Within PBEsol, TiMnSi2 [P21] (+0.5% uniaxial strain parallel to [001]) is found to have a cell volume per atom of 12.9 Å³/atom.
Within PBE+SOC, MgCdZn2S4 [Pm] is found to have a cell volume per atom of 22.7 Å³/atom.
ZrCo6Ge6 [P6/mmm] was studied in WC, where its cell volume per atom equals 13.0 Å³/atom. Experimentally, ZrCo6Ge6 (P6/mmm) has a volume of 13.32 Å³/atom (diffraction).
SnSiO4 [Cmmm] (at 8 GPa) was studied in r2SCAN+rVV10, where its cell volume per atom equals 9.5 Å³/atom.
Within LDA, La2O3 [P-3m1] (+2.4% isotropic strain within the (10-10) plane) is found to have a cell volume per atom of 15.9 Å³/atom. When unstrained La2O3 (Ia-3) is measured, the volume is 18.62 Å³/atom (diffraction).
Within MS2, HfLu [P-6m2] is found to have a cell volume per atom of 24.1 Å³/atom.
h-GaTe was studied in LDA, where its cell volume per atom equals 29.3 Å³/atom. In the lab, GaTe (C2/m) shows a volume of 29.94 Å³/atom (diffraction).
Ir2PtPdSi4 [Pm] was studied in PBEsol, where its cell volume per atom equals 14.5 Å³/atom.
CdHf5 [P-62m] was studied in r2SCAN, where its cell volume per atom equals 21.8 Å³/atom.
Within PET-OMat-S (machine-learned potential), zinc-blende HfC [F-43m] is found to have a cell volume per atom of 16.0 Å³/atom.
Within PET-OMat-S (machine-learned potential), ordered InAs0.25Sb0.75 [Cm] (under 0.5 GPa) is found to have a cell volume per atom of 34.3 Å³/atom.
Within PET-OMat-S (machine-learned potential), delta-Pd2Al3 [P-3m1] (+1.5% biaxial strain in the (11-20) plane) is found to have a cell volume per atom of 16.5 Å³/atom.
Within GFN1-xTB (tight binding), Al7N2P3As2 [Imm2] is found to have a cell volume per atom of 18.5 Å³/atom.
wurtzite GaP [P63mc] (-0.5% uniaxial strain parallel to [11-20]) was studied in GFN1-xTB (tight binding), where its cell volume per atom equals 22.5 Å³/atom. In experiments on unstrained GaP (F-43m), the volume is 20.24 Å³/atom (diffraction).
tetragonal SiS2 [I-42d] (+1.6% biaxial strain in the (001) plane) was studied in revPBE+D3(BJ) (remark: doubtful: it relaxed to a cell whose proportions differ from the given one's by over 8%), where its cell volume per atom equals 20.2 Å³/atom. When unstrained SiS2 (I-42d) is measured, the volume is 21.34 Å³/atom (diffraction).
BaGe [Cmcm] was studied in PET-OMat-S (machine-learned potential), where its cell volume per atom equals 34.1 Å³/atom. Measurements on BaGe (Cmcm) find a volume of 32.45 Å³/atom (diffraction).